Computed values

## CrCuPd6 [P4/mmm]
MACE-MPA-0 (machine-learned potential) results
remark: not the ground state
C44: 88.91 GPa
Poisson's ratio (Voigt–Reuss–Hill average): 0.323
polycrystalline longitudinal sound velocity: 4.646 km s⁻¹
isotropic aggregate VS: 2.377 km s⁻¹
Debye temperature (elastic): 322.2 K

## TiMnIrPd [P4_2/mmc]
PBEsol results
magnetic moment: 0.70 Bohr magnetons per atom

## Co3Cu5 [Pmm2]
HSE06 results
calculated band gap Eg: 0.00 eV

## W4CoGaS8 [F-43m], at the lattice parameters of Cr4CoGaS8
PBEsol results
average distance from each atom to its closest neighbor: 2.194 Å
mean W-site bond distance (CN = 6): 2.435 Å

## Bi2SbS4 [Imma], under uniaxial strain of -2% in the [100] direction
PET-OMat-S (machine-learned potential) results
atomic volume: 27.0 A^3/atom

## CaFeNiSi2 [I-4m2], (001) biaxial strain, ε = -1%
HSE06 results
atomic volume: 14.7 A^3/atom

## Mg4Pd2GaAl [P-6]
HSE06 results
calculated band gap Eg: 0.00 eV

## β-oxygen
r²SCAN+D3(BJ) results
atomic volume: 18.2 A^3/atom

## ScAuAl [P-62c], (10-10) biaxial strain, ε = +0.8%
HSE06 results
atomic volume: 18.6 A^3/atom

## Ru7IrNi2 [P3m1]
LDA results
remark: doubtful: it includes the strain energy of another functional's geometry
E_form: 0.07 eV per atom

## wurtz-stannite CZSiS, under uniaxial strain of +1.5% in the [010] direction
MACE-MPA-0 (machine-learned potential) results
atomic volume: 18.6 A^3/atom
experiment: unstrained Cu2ZnSiS4 (Pmn21): volume = 18.26 Å³/atom (296 K, diffraction)

## CaScMg4Cu4 [P-1]
MS-PBEl results
remark: doubtful: it includes the strain energy of another functional's geometry
E_form: -0.06 eV per atom

## cubic perovskite lanthanum aluminum oxide
mBJ results
optical reflectivity at a wavelength of 589 nm: 12.35 %
refractive index at 589 nm: 2.084
589 nm extinction coefficient: 0.000
refractive index at 193 nm: 2.308
193 nm extinction coefficient: 0.384
experiment: LaAlO3 (phase not stated): refractive index = 4.98 (at 299792 nm, at 1 THz)

## NbTi6Mo [P4/mmm]
SevenNet-l3i5 (machine-learned potential) results
C44: 6.99 GPa
Poisson's ratio (Voigt–Reuss–Hill average): 0.456
polycrystalline longitudinal sound velocity: 5.117 km s⁻¹
isotropic aggregate VS: 1.459 km s⁻¹
Debye temperature (elastic): 193.4 K

## C9H9ClN2O2 [P-1], (001) biaxial strain, ε = +2.4%
rVV10 results
calculated band gap Eg: 2.29 eV

## PdCd2 [C2/m]
MACE-MPA-0 (machine-learned potential) results
lowest q = 0 optical phonon frequency ν_opt (minus sign if imaginary): 55.22 1/cm